Compound & Symmetry & System & expt. & Theory & Compression modulus [GPa] \\
\hline
GaAlB2N4 & P-6m2 & - & - & MACE-MPA-0+D3(BJ) (machine-learned potential) & 133 \\
CuAu-ordered GaAlAs2 & - & - & - & CHGNet 0.3.0 (machine-learned potential) & 52 \\
body-centered cubic molybdenum & - & - & bulk modulus 272.5 GPa (300 K) & BLYP & 235 \\
hafnium zirconium titanium nitride HfZrTiN3 & P3m1 & - & - & PET-OMAD-S (machine-learned potential) & 248 \\
indium lead selenide InPbSe2 & P4/mmm & - & - & MACE-MPA-0 (machine-learned potential) & 46 \\
MnPt4 intermetallic & I4/mmm & - & - & PET-OMat-S (machine-learned potential) & 163 \\
gallium aluminum arsenide GaAl2As3 & Cm & ordering with Cm symmetry, 39% of pairs unlike & - & GFN1-xTB (tight binding) & 63 \\
bcc iron & Im-3m & - & bulk modulus 167 GPa (α (bcc), 300 K) & PET-OMat-S (machine-learned potential) & 122 \\
L12 Fe3Ni & - & - & - & SevenNet-0 (machine-learned potential) & 171 \\
tantalum niobium phosphide TaNb2P3 & C2/m & - & - & PET-OMat-S (machine-learned potential) & 164 \\
dicobalt phosphide & Fm-3m & - & - & PBEsol & 248 \\
selenium & Pmma & - & Se (phase not stated): bulk modulus 9.1 GPa (measurement temperature between 1 and 300 K) & r2SCAN+rVV10 & 37 \\
Ti2CrN3 & P-3m1 & - & - & PET-OMat-S (machine-learned potential) & 237 \\
Si3C5 & P-43m & - & - & PBE & 238 \\
ruthenium cobalt nickel silicide RuCo2NiSi8 & R3m & - & - & MACE-MPA-0 (machine-learned potential) & 172 \\
LiPdCu intermetallic & Imma & - & - & PBEsol & 102 \\
Ba2Co2OS2F2 & I4/mmm & - & - & PET-OMat-S (machine-learned potential) & 67 \\
TaRu3 intermetallic & Pm-3m & - & - & PBE & 279 \\
gallium aluminum phosphide GaAlP2 & R3m & in the unit cell of GaAlAs2 & - & PET-OMat-S (machine-learned potential) & 42 \\
SiSn & R-3m & - & - & MACE-MPA-0 (machine-learned potential) & 54 \\
indium barium hydride InBaH3 & Pm-3m & - & - & SevenNet-0 (machine-learned potential) & 32 \\
NaCu2 intermetallic & Fd-3m & - & - & LDA & 84 \\
scandium niobate & Pmn21 & - & - & MACE-MPA-0 (machine-learned potential) & 103 \\
SnSi4C5 & R3m & - & - & PET-OMAD-S (machine-learned potential) & 191 \\
cesium mercury antimonide CsHgSb & P63/mmc & - & - & SevenNet-l3i5+D3(BJ) (machine-learned potential) & 23 \\
Hf2WCrN2 & P4mm & - & - & PET-OMat-S (machine-learned potential) & 256 \\
Ga5BN4As2 & P3m1 & - & - & PET-MAD-S 1.6 (machine-learned potential) & 140 \\
rock-salt scandium antimonide & Fm-3m & - & bulk modulus 58 GPa (powder, synchrotron X-ray diffraction under pressure) & MACE-MPA-0 (machine-learned potential) & 66 \\
LaB6 & Pm-3m & - & bulk modulus 164 GPa (CaB6 type) & PBEsol & 181 \\
Co3Pt3PdZn intermetallic & P4mm & - & - & MACE-MPA-0 (machine-learned potential) & 213 \\
bcc cesium & - & - & bulk modulus 2 GPa (measurement temperature between 1 and 300 K) & LDA & 2 \\
cesium lithium tantalum oxide CsLiTa2O6 & Fm-3m & P = 2.5 GPa & - & PBEsol & 212 \\